At the HSE06 level, monoclinic Ca2HfZrSb2P2 (P2/m) shows a computed band gap of 0.00 eV.
According to PBEsol, L12 HfPt3 (Pm-3m) has a volume per atom of 15.8 Å³ per atom. When HfPt3 (P63/mmc) is measured, the volume is 15.83 Å³/atom (diffraction).
According to r²SCAN, tetragonal SrZrO2Te (P4mm) has a lowest zone-center optical phonon frequency (negative if imaginary) of 90.35 1/cm and a c-axis lattice thermal conductivity at 300 K of 5.396 W/(m·K).
At the HSE06 level, monoclinic ordered MgAs0.5P1.5 (C2) shows a computed direct gap Eg,dir of 1.821 eV.
At the r²SCAN level, orthorhombic ScZr2N3 (Immm) shows a volume per atom of 11.8 Å³ per atom.
At the HSE06 level, AlB3N4 (P-4m2) (+1.5% uniaxial strain along [110]) shows a computed direct gap Eg,dir of 4.804 eV.
According to PET-MAD-S 1.6 (machine-learned potential), gamma′-TaCo3 (under biaxial strain of +2.4% in the (111) plane, other dimensions fixed) has a lowest zone-center optical phonon frequency (negative if imaginary) of 160.3 1/cm.
According to AM05, CaPd2AgZn2 (P-3m1) has an E_form of -0.40 eV atom⁻¹.
According to OFR2, cubic WRh7 (Fm-3m) has a N(E) within ~0.2 eV of EF of 0.909 states/eV per atom.
At the PBEsol level, rhombohedral V4Pt (R-3m) shows a lowest zone-center optical phonon frequency (negative if imaginary) of 151.8 1/cm.
At the Stillinger-Weber (force field) level, HgZnS2 (Pmn21) shows a lowest zone-center optical phonon frequency (negative if imaginary) of 58.71 1/cm.
According to r²SCAN, Nb4WMo3 (P4/mmm) has a computed band gap of 0.00 eV.